Calculated properties

crystal; symmetry; case; experimental value; method; remark; result
indium gallium phosphide InGaP2; No. 8; -; -; GGA-PBE; -; m_h* (harmonic average over directions) 0.183 m₀
TiO2(B); C2/m; +3.6% uniaxial strain along [001], other dimensions held; unstrained TiO2 (anatase, I41/amd): hole mass 0.8 m_e (298 K); GFN1-xTB (tight binding); doubtful; m_h* (harmonic average over directions) 3.136 m₀
Cd4TeS3; No. 215; uniaxial strain ∥ [111]: +1.6%; -; DFT-LDA; -; "m_h* (harmonic average over directions) 0.168 m₀; E_strain 1.364 meV per atom; σ (uniaxial, tension positive) 1.047 GPa"
yttrium scandium aluminum nitride YScAl2N4; No. 25; uniaxial strain ∥ [100]: -4.5%; -; DFT-LDA; -; "m_h* (harmonic average over directions) 0.419 m₀; E_strain 32.19 meV per atom; σ (uniaxial, tension positive) -22.46 GPa"
Ge2TeSe; -; freestanding sheet, uniaxial strain ε_xx = -1%, x ∥ shortest lattice vector; -; DFT-LDA; -; m_h* (harmonic average over directions) 0.239 m₀
B2NP; No. 25; under 1 GPa; -; GFN1-xTB (tight binding); doubtful; m_h* (harmonic average over directions) 0.500 m₀
2H-tungsten diselenide; -; -3% (0001) biaxial strain; WSe2 (monolayer, P63/mmc): hole mass 0.45 m_e (monolayer, temperature dependence of Shubnikov-de Haas oscillation amplitude); GFN1-xTB (tight binding); doubtful; m_h* (harmonic average over directions) 0.684 m₀
MgCd3S4; Amm2; -; -; WC; -; m_h* (harmonic average over directions) 0.431 m₀